formula	space group	system	method	remark	result	measured
ZnHg3Se4	P-43m	-	Stillinger-Weber (force field)	-	modulus of rigidity (Hill average) 21.08 GPa; Hill-averaged Young's modulus 56.13 GPa; second-order elastic constant C11 77.01 GPa; second-order elastic constant C12 44.69 GPa; second-order elastic constant C44 25.19 GPa; Hill-averaged Poisson ratio 0.331	-
Zn8YCs	C2/m	-	PET-OMat-S (machine-learned potential)	-	incompressibility 19 GPa	-
Pb3Ge13	P3m1	+1.5% shear strain between [1-100] and [0001]	MACE-MPA-0 (machine-learned potential)	-	strain energy per atom 0.384 meV atom⁻¹; shear stress σ_s 0.309 GPa	-
ordered Zr0.25Ti0.75O2	Cm	+1.5% biaxial strain parallel to (010)	vdW-DF-C09	-	electron effective mass m* 0.71 m0	-
cubic lithium sulfide	-	+2% biaxial strain in (001), no Poisson relaxation	HSE06@PBE	-	calculated direct gap E_g,dir 5.143 eV	-
tetrataenite (NiFe)	-	-3% [110] uniaxial strain	PET-OMat-S (machine-learned potential)	-	strain energy per atom 3.299 meV atom⁻¹; tension-positive uniaxial stress -3.053 GPa	-
Sn2ScKO6	Pmm2	-	r²SCAN	-	calculated direct gap E_g,dir 2.293 eV	-
Zn3SSe2	I-4m2	-2% [001] uniaxial strain	PBEsol	-	frequency of the lowest Γ-point optical mode (negative values denote imaginary frequencies) 65.60 cm^-1	-
In3GaSe4	Pm	-	PBE+D3(BJ)	-	volume per atom 28.0 Å^3/atom	-
VTa3O10	Pm	-0.75% biaxial strain parallel to (100)	PBEsol	-	volume per atom 13.2 Å^3/atom	-
chalcopyrite zinc germanium arsenide	-	-	PBE+D3(BJ)	-	volume per atom 22.6 Å^3/atom	volume 22.40 Å³/atom (diffraction)
NbTaC	P3m1	+1.5% biaxial strain in (0001), no Poisson relaxation	PBEsol	-	mean nearest-neighbour distance 2.196 Å; shortest Ta nearest-neighbour distance 2.193 Å; d_max from Ta to its first coordination shell 2.193 Å	-
α-Ga2O3	R-3c	-	LDA	without LO-TO splitting	top zone-centre optical mode 694 cm^-1	Ga2O3 (corundum, R-3c): highest zone-centre phonon 686.7 cm⁻¹ (film, Raman scattering)
FeMg3Si2O8	Pmc21	+0.75% [010] uniaxial strain	r²SCAN	-	magnetization M 0.29 μB per atom	-
scandium oxide	R-3c	-	HSE06	-	calculated band gap 6.06 eV	Sc2O3 (Ia-3): band gap 6.0 eV (approximate)
ScCuCs2Cl6	P-3m1	-	PBEsol	-	volumetric mass density 3.634 g/cm3; mean nearest-neighbour distance 2.707 Å; unit cell dimension a 7.218 Å; cell parameter along the c axis 5.946 Å; average distance from the Sc site to its 6 nearest neighbors 2.477 Å	-
InCdSn2	Fm-3m	-	PBE	without LO-TO splitting	top zone-centre optical mode 81 cm^-1	-
Ga3SbAs2	P3m1	-	PBE	-	second-order elastic constant C44 30.95 GPa	-
berthierite (FeSb2S4)	-	+1.2% biaxial strain parallel to (001)	PBEsol	-	volume per atom 19.1 Å^3/atom	unstrained FeSb2S4 (Pnma): volume 21.65 Å³/atom (diffraction)
ThCr2Si2-type Co2LaP2	-	+2% biaxial strain parallel to (110)	SevenNet-l3i5 (machine-learned potential)	-	volume per atom 16.3 Å^3/atom	-
Ti4Co5Pt	P4/mmm	-	SevenNet-l3i5 (machine-learned potential)	-	modulus of rigidity (Hill average) 37.42 GPa; Hill-averaged Young's modulus 104.6 GPa; second-order elastic constant C11 181.4 GPa; second-order elastic constant C12 155.4 GPa; second-order elastic constant C13 154.7 GPa; second-order elastic constant C33 269.5 GPa	-
CdZnO2	Cmmm	-	HSE06	-	calculated band gap 1.57 eV	-
soda niter (sodium nitrate)	-	-1% [11-20] uniaxial strain	PBE	-	electron effective mass m* 2.44 m0	-
Al2InGa2N5	R3m	-2% biaxial strain parallel to (0001)	PBE	-	calculated band gap 1.48 eV	-